Calculated properties

[PBE+U] Eu-Nb-Cd-Sn compound EuNb6Cd2Sn4 (P6/mmm): unit-cell parameter a = 5.834 Å, unit cell dimension c = 9.770 Å
[GFN1-xTB (tight binding)] ordered W0.75Mo0.25S2 (Imm2), (010) in-plane biaxial strain of +0.75%: theoretical band gap = 1.26 eV [experiment: W0.75Mo0.25S2 (alloy, P63/mmc): optical gap 1.9 eV (1 layer, reflectance contrast at room temperature)]
[GGA-PBE] ordered ZnS0.5Se0.5 (P3m1), external pressure of 3 GPa: theoretical band gap = 1.48 eV
[PBE+D3(BJ)] MoWS2Se2 (P3m1): E_f = -0.79 eV/atom
[GGA-PBE] S2 Se1 Sn3 (P-3m1), shear strain of +3.6% between the [0001] and [1-100] directions: mean NN distance = 2.894 Å, minimum first-shell distance around S = 2.878 Å, longest S–neighbour distance in the first coordination sphere = 2.961 Å
[GGA-PBEsol] cesium molybdenum fluoride CsMoF3 (Pm-3m): density = 5.413 g/cm^3, mean NN distance = 2.405 Å, unit-cell parameter a = 4.443 Å, average of the 6 shortest interatomic distances from the Mo site = 2.221 Å
[SevenNet-0 (machine-learned potential)] Hf1 O1 S1 Ti1 (P3m1): cell volume per atom = 13.7 Å³ per atom
[HSE06@PBE] ordered W0.5Mo0.5S2, two-dimensional structure: theoretical Eg^dir = 2.276 eV